crystal	symmetry	case	method	result	expt.
CdZn<sub>2</sub>Te<sub>3</sub>	P3m1	+2% axial strain in the [1-100] direction	DFT (PBE)	cell length a 4.526 angstrom; lattice constant c 10.96 angstrom; crystal density 5.423 g/cm3; average nearest-neighbor distance 2.705 angstrom; smallest first-neighbour distance of cadmium 2.816 angstrom; longest Cd–neighbour distance in the first coordination sphere 2.849 angstrom	-
PtIn2	Fm-3m	at 3 GPa	DFT (PBEsol)	cell length a 6.319 angstrom; crystal density 11.18 g/cm3; average nearest-neighbor distance 2.736 angstrom; smallest first-neighbour distance of indium 2.736 angstrom; longest In–neighbour distance in the first coordination sphere 2.736 angstrom; ΔV/V -2.523 %	PtIn2 (C1 (fluorite or antifluorite type), Fm-3m) at ambient pressure: a = 6.35 Å; PtIn2 (damiaoite, Fm-3m) at ambient pressure: density 10.94 g/cm³
GeSc<sub>2</sub>SeTe<sub>3</sub>	Imm2	+0.8% axial strain in the [010] direction	DFT (r2SCAN)	cell length a 5.772 angstrom; b-axis length 5.865 angstrom; lattice constant c 11.70 angstrom; crystal density 5.237 g/cm3; average nearest-neighbor distance 2.794 angstrom; smallest first-neighbour distance of germanium 2.820 angstrom	-
GePtS<sub>2</sub>Se<sub>2</sub>	P3m1	+1.5% isotropic strain within the (0001) plane	PBE+D3(BJ)	cell length a 3.644 angstrom; lattice constant c 21.14 angstrom; crystal density 6.690 g/cm3; average nearest-neighbor distance 2.483 angstrom; smallest first-neighbour distance of germanium 2.489 angstrom; longest Ge–neighbour distance in the first coordination sphere 2.581 angstrom	-
chalcopyrite CuInTe<sub>2</sub>	-	-	DFT (PBE)	cell length a 6.295 angstrom; lattice constant c 12.64 angstrom; crystal density 5.749 g/cm3; average nearest-neighbor distance 2.672 angstrom	a = 6.179, c = 12.365 Å (chalcopyrite, 298 K), density 6.1 g/cm³ (chalcopyrite)
HfTi2SiO8	C2/m	-2% biaxial strain in the (001) plane	DFT (PBE)	cell length a 8.879 angstrom; b-axis length 5.866 angstrom; lattice constant c 4.719 angstrom; crystal density 5.815 g/cm3; average nearest-neighbor distance 1.870 angstrom; smallest first-neighbour distance of silicon 1.774 angstrom	-
Ca<sub>2</sub>PbHf<sub>3</sub>O<sub>9</sub>	P4/mmm	external pressure of 4 GPa	DFT (PBE)	cell length a 4.085 angstrom; lattice constant c 12.27 angstrom; crystal density 7.844 g/cm3; average nearest-neighbor distance 2.201 angstrom; average Ca-site bond length (12 nearest neighbors) 2.867 angstrom	-
Ba<sub>3</sub>V<sub>2</sub>AlO<sub>9</sub>	Cm	-	PBE+U	cell length a 9.852 angstrom; b-axis length 5.614 angstrom; lattice constant c 6.938 angstrom; conventional-cell β 90.80 degrees	-
TiNb	R-3m	at 10 GPa	DFT (PBE)	cell length a 2.884 angstrom; lattice constant c 14.03 angstrom; crystal density 6.938 g/cm3; average nearest-neighbor distance 2.871 angstrom; smallest first-neighbour distance of titanium 2.871 angstrom; longest Ti–neighbour distance in the first coordination sphere 2.884 angstrom	-
NaNbS<sub>2</sub>	P6<sub>3</sub>/mmc	-1.5% isotropic strain within the (0001) plane	DFT (PBE)	cell length a 3.371 angstrom; lattice constant c 14.29 angstrom; crystal density 4.249 g/cm3; average nearest-neighbor distance 2.573 angstrom; smallest first-neighbour distance of sodium 2.797 angstrom; longest Na–neighbour distance in the first coordination sphere 2.797 angstrom	unstrained NaNbS2 (P63/mmc): a = 3.366, c = 14.52 Å (diffraction)
MnSe	P6<sub>3</sub>/mmc	+1% axial strain in the [0001] direction	DFT (PBEsol)	cell length a 3.668 angstrom; lattice constant c 6.107 angstrom; crystal density 6.249 g/cm3; average nearest-neighbor distance 2.611 angstrom; smallest first-neighbour distance of selenium 2.611 angstrom; longest Se–neighbour distance in the first coordination sphere 2.611 angstrom	unstrained MnSe (NiAs type, P63/mmc): a = 3.87, c = 6.3 Å (powder, 4.2 K, neutron diffraction); unstrained MnSe (cubic, Fm-3m): density 5.35 g/cm³
β-Sb<sub>2</sub>Te<sub>3</sub>	C2/m	external pressure of 1 GPa	PBE+D3(BJ)	cell length a 15.01 angstrom; b-axis length 4.209 angstrom; lattice constant c 9.450 angstrom; crystal density 6.989 g/cm3; average nearest-neighbor distance 2.886 angstrom; smallest first-neighbour distance of antimony 2.875 angstrom	Sb2Te3 (R-3m) at ambient pressure: density 6.49 g/cm³
ZrHfO4	I-4m2	+1.5% biaxial strain in the (001) plane	DFT (PBEsol)	cell length a 4.047 angstrom; lattice constant c 10.37 angstrom; crystal density 6.527 g/cm3; average nearest-neighbor distance 2.078 angstrom; smallest first-neighbour distance of hafnium 2.074 angstrom; longest Hf–neighbour distance in the first coordination sphere 2.099 angstrom	-
BaSrTi2O6	Amm2	-0.75% uniaxial strain along [001]	DFT (PBE)	cell length a 3.964 angstrom; b-axis length 7.934 angstrom; lattice constant c 8.192 angstrom; crystal density 5.372 g/cm3; average nearest-neighbor distance 2.079 angstrom; smallest first-neighbour distance of strontium 2.701 angstrom	-
LaYAl<sub>2</sub>O<sub>6</sub>	I-42m	-	DFT (r2SCAN)	cell length a 5.272 angstrom; lattice constant c 7.549 angstrom; crystal density 5.980 g/cm3; average nearest-neighbor distance 1.998 angstrom; smallest first-neighbour distance of aluminum 1.887 angstrom; longest Al–neighbour distance in the first coordination sphere 1.899 angstrom	-
InGaY<sub>2</sub>N<sub>4</sub>	P-42m	-	DFT (PBE)	cell length a 5.087 angstrom; lattice constant c 4.962 angstrom; crystal density 5.411 g/cm3; average nearest-neighbor distance 2.112 angstrom; smallest first-neighbour distance of yttrium 2.246 angstrom; longest Y–neighbour distance in the first coordination sphere 2.246 angstrom	-
VHI	P6<sub>3</sub>/mmc	external pressure of 2 GPa	DFT (PBE)	cell length a 4.718 angstrom; lattice constant c 7.029 angstrom; crystal density 4.384 g/cm3; average nearest-neighbor distance 2.079 angstrom; smallest first-neighbour distance of vanadium 1.757 angstrom; longest V–neighbour distance in the first coordination sphere 1.757 angstrom	-
wurtzite SiGe	P6<sub>3</sub>mc	+3% isotropic strain within the (0001) plane	DFT (r2SCAN)	cell length a 4.031 angstrom; lattice constant c 6.422 angstrom; crystal density 3.701 g/cm3; average nearest-neighbor distance 2.429 angstrom; smallest first-neighbour distance of germanium 2.429 angstrom; longest Ge–neighbour distance in the first coordination sphere 2.455 angstrom	-
ZrPtP<sub>2</sub>Cl<sub>2</sub>	Pm	+1% axial strain in the [100] direction	PBE+D3(BJ)	cell length a 4.495 angstrom; b-axis length 3.904 angstrom; lattice constant c 7.111 angstrom; crystal density 5.586 g/cm3; average nearest-neighbor distance 2.391 angstrom; smallest first-neighbour distance of phosphorus 2.291 angstrom	-
Cs2PtCl6	Fm-3m, No. 225	-	DFT (PBE)	cell length a 10.59 angstrom; crystal density 3.762 g/cm3; average nearest-neighbor distance 2.665 angstrom; smallest first-neighbour distance of platinum 2.353 angstrom; longest Pt–neighbour distance in the first coordination sphere 2.353 angstrom	a = 10.19 Å (powder), density 4.197 g/cm³
perovskite RbMnF<sub>3</sub>	-	-	DFT (PBEsol)	cell length a 4.206 angstrom; crystal density 4.404 g/cm3; average nearest-neighbor distance 2.277 angstrom; smallest first-neighbour distance of rubidium 2.974 angstrom; longest Rb–neighbour distance in the first coordination sphere 2.974 angstrom	a = 4.24 Å, density 4.3 g/cm³ (298 K, X-ray density)
VSi<sub>6</sub>C<sub>7</sub>	R3m	-	DFT (PBE)	cell length a 3.105 angstrom; lattice constant c 53.85 angstrom	-
LaMn<sub>5</sub>Co<sub>2</sub>O<sub>12</sub>	C2/m	-	PBE+U	cell length a 10.61 angstrom; b-axis length 7.445 angstrom; lattice constant c 7.515 angstrom; conventional-cell β 134.6 degrees	-
cubic LaAlO3	Pm-3m	-	DFT (PBE)	cell length a 3.812 angstrom; crystal density 6.409 g/cm3; average nearest-neighbor distance 2.064 angstrom; smallest first-neighbour distance of oxygen 1.906 angstrom; longest O–neighbour distance in the first coordination sphere 1.906 angstrom	a = 3.791 Å (cubic perovskite); LaAlO3 (rhombohedral perovskite, R-3c): density 6.51 g/cm³
W2Mo2Se3Te5	P3m1	+0.8% biaxial strain in the (0001) plane	rev-vdW-DF2	cell length a 3.475 angstrom; lattice constant c 27.25 angstrom; crystal density 8.358 g/cm3; average nearest-neighbor distance 2.664 angstrom; smallest first-neighbour distance of tungsten 2.726 angstrom; longest W–neighbour distance in the first coordination sphere 2.728 angstrom	-
In<sub>2</sub>TeS	Fmmm	-	DFT (r2SCAN)	cell length a 6.984 angstrom; b-axis length 11.74 angstrom; lattice constant c 11.77 angstrom; crystal density 5.357 g/cm3; average nearest-neighbor distance 2.829 angstrom	-
HfZrSn<sub>2</sub>Se<sub>8</sub>	-	nanosheet	DFT (PBEsol)	cell length a 3.708 angstrom; b-axis length 13.31 angstrom; average nearest-neighbor distance 2.679 angstrom; vertical distance between the top and bottom atoms 3.201 angstrom; smallest first-neighbour distance of selenium 2.660 angstrom; longest Se–neighbour distance in the first coordination sphere 2.774 angstrom	-
As<sub>2</sub>Se<sub>3</sub>	C2/m	+2% isotropic strain within the (100) plane	PBE+D3(BJ)	cell length a 13.12 angstrom; b-axis length 3.823 angstrom; lattice constant c 9.466 angstrom; crystal density 5.451 g/cm3; average nearest-neighbor distance 2.534 angstrom; smallest first-neighbour distance of selenium 2.454 angstrom	As2Se3 (C2/m): a = 13.37, b = 3.73, c = 9.31 Å (powder, diffraction, on the paper's own axes); unstrained As2Se3 (amorphous): density 4.65 g/cm³
CaMgB<sub>8</sub>	Pmn2<sub>1</sub>	-1.5% isotropic strain within the (001) plane	DFT (PBE)	cell length a 4.326 angstrom; b-axis length 5.333 angstrom; lattice constant c 7.987 angstrom; crystal density 2.719 g/cm3; average nearest-neighbor distance 1.862 angstrom; smallest first-neighbour distance of boron 1.662 angstrom	-
HfWN2	P-6m2	at 2 GPa	DFT (r2SCAN)	cell length a 2.936 angstrom; lattice constant c 5.773 angstrom; crystal density 15.04 g/cm3; average nearest-neighbor distance 2.180 angstrom; smallest first-neighbour distance of nitrogen 2.130 angstrom; ΔV/V -0.640 %	-
CuFeCoAu	Pmm2	+0.8% isotropic strain within the (001) plane	DFT (PBE)	cell length a 3.007 angstrom; b-axis length 3.050 angstrom; lattice constant c 5.869 angstrom; crystal density 11.58 g/cm3; average nearest-neighbor distance 2.531 angstrom; smallest first-neighbour distance of gold 2.677 angstrom	-
InAl2As2Sb	Imm2	-	DFT (PBEsol)	cell length a 4.201 angstrom; b-axis length 12.67 angstrom; lattice constant c 5.940 angstrom; crystal density 4.625 g/cm3; average nearest-neighbor distance 2.523 angstrom; smallest first-neighbour distance of arsenic 2.463 angstrom	-